Calculations on ZrNa₂Se₃ (space group C2/m) with DFT-HSE06 yield a calculated band-gap energy of 2.15 eV. With DFT-HSE06, we obtain for Dy₂O₃ (space group R3̄m) (remark: 4f levels left out) a calculated band-gap energy of 4.60 eV. In the lab, Dy2O3 (Ia-3) shows a band gap of 5.0 eV. Calculations on TaSnHf₂InRb₄O₁₂ (space group P3m1) with DFT-r2SCAN yield a calculated band-gap energy of 3.72 eV. Calculations on TaLi₃O₄ (space group Pmn2₁) with an optimally tuned hybrid with spin-orbit coupling yield a calculated band-gap energy of 8.38 eV. When TaLi3O4 (alloy, Fm-3m) is measured, the band gap is 4.65 eV. With DFT-HSE06, we obtain for Sc₂Sr₃Si₃O₁₂ (space group Ia3̄d) a calculated band-gap energy of 5.51 eV. With DFT-HSE06, we obtain for GeSb₈Te (space group Cm) a calculated band-gap energy of 0.00 eV. With HSE06+D3, we obtain for BiSr₂Li₄SbI₂ (space group R3m) a calculated band-gap energy of 1.56 eV. Calculations on MoN2H2 (space group R3m) with DFT-HSE06 yield a calculated band-gap energy of 2.44 eV. Calculations on W₈Ca₇BaO₃₂ (space group P4̄) with r2SCANh yield a calculated band-gap energy of 5.58 eV. Calculations on In₇MnAg₈Te₁₂Se₃I (space group P1) with DFT-HSE06 yield a calculated band-gap energy of 1.06 eV. Calculations on Hf₂CdAg₄OF₁₂ (space group C2/m) with DFT-HSE06 yield a calculated band-gap energy of 3.76 eV. Calculations on BeAgNaSiS₄ (space group I4̄) with DFT-HSE06 yield a calculated band-gap energy of 3.51 eV.